Calculated properties

tetragonal BiCuOSe (space group No. 129) by HSE06 hybrid DFT → calculated direct gap Eg,dir 1.387 eV
zincblende GeSi (space group No. 216), at 2 gigapascals by HSE06@PBE → calculated direct gap Eg,dir 2.709 eV
tetragonal Sr3Hf2ZrO9 (strontium hafnium zirconium oxide) (space group No. 123), biaxial ε∥ = -3%, (001) plane by GGA-PBEsol → calculated direct gap Eg,dir 3.655 eV
Pb2ZrHfO6 (space group P4/mmm), on the lattice of Pb2ZrTiO6 by revPBE → calculated direct gap Eg,dir 2.437 eV
orthorhombic BiO4P (space group No. 63) by GGA-PBEsol → calculated direct gap Eg,dir 4.068 eV
orthorhombic K2Te3 (potassium telluride) (space group No. 62), (001)-plane biaxial strain: +2.25%, cell clamped out of plane by GGA-PBE (remark: doubtful: the k-points may have missed a band edge, or a crossing of bands) → calculated direct gap Eg,dir 0.683 eV
orthorhombic BaPbSn2O6 (barium lead tin oxide) (space group No. 25), biaxial ε∥ = +2%, (100) plane by HSE06@PBE → calculated direct gap Eg,dir 2.483 eV
HfGeO4 (space group Cmmm), +5.4% shear strain between [001] and [100] by r2SCAN meta-GGA → calculated direct gap Eg,dir 2.231 eV
hexagonal CFKMgO3 (space group No. 187) by HSE06@PBE → calculated direct gap Eg,dir 5.526 eV
tetragonal BaO2, (100)-plane biaxial strain: +1.6%, cell clamped out of plane by GGA-PBE → calculated direct gap Eg,dir 2.289 eV
orthorhombic Sr4ZrSn3O12 (strontium zirconium tin oxide) (space group No. 47), at 2 gigapascals by GGA-PBE → calculated direct gap Eg,dir 2.225 eV
tetragonal Ba2TiSnO6 (barium titanium tin oxide) (space group No. 123), under uniaxial strain of +4.5% in the [110] direction by LAK → calculated direct gap Eg,dir 2.318 eV
monoclinic BrCs3I2 (space group No. 12), at 6 gigapascals by TPSS → calculated direct gap Eg,dir 3.774 eV
rutile O2Sn (space group No. 136), +1.5% strain along the [001] axis, no transverse cell relaxation by HSE06@PBE → calculated direct gap Eg,dir 2.125 eV; vs experimental value: unstrained O2Sn (rutile, P42/mnm): band gap = 3.6 eV (single crystal)
trigonal AlGaSSe (space group No. 156), biaxial ε∥ = +2.4%, (0001) plane by PBE+D3(BJ) → calculated direct gap Eg,dir 1.143 eV
AlN, sheet by GGA-PBEsol → calculated direct gap Eg,dir 3.723 eV
Ga2SeTe, isolated sheet, +2% uniaxial strain along the shortest lattice vector by HSE06@PBE → calculated direct gap Eg,dir 1.736 eV
cubic Ba2ZnMoO6 (barium zinc molybdenum oxide) (space group No. 225), at 12 gigapascals by optB88-vdW → calculated direct gap Eg,dir 2.496 eV
trigonal Rb2PdC2 (rubidium palladium carbide) (space group No. 164) by GW (G0W0@PBE) → calculated direct gap Eg,dir 2.186 eV; vs experimental value: smallest direct gap = 2.77 eV (powder, diffuse reflectance)
trigonal InGaN2 (indium gallium nitride) (space group No. 156), -1.5% strain along the [11-20] axis, no transverse cell relaxation by HSE06@PBE → calculated direct gap Eg,dir 1.368 eV; vs experimental value: In0.5Ga0.5N (alloy, wurtzite, P63mc): band gap = 1.75 eV (film, 295 K, optical absorption)
trigonal BrPb2Sb (space group No. 156) by GGA-PBEsol → calculated direct gap Eg,dir 0.656 eV
trigonal AlInGa2O6 (aluminum indium gallium oxide) (space group No. 164), biaxial ε∥ = -1%, (0001) plane by HSE06 hybrid DFT → calculated direct gap Eg,dir 4.045 eV
BaPbZr2O6 (space group Pmm2), -2% biaxial strain in the (001) plane by HSE06@PBE → calculated direct gap Eg,dir 5.140 eV
monoclinic O5PSb (space group No. 15) by HSE06@PBE → calculated direct gap Eg,dir 4.941 eV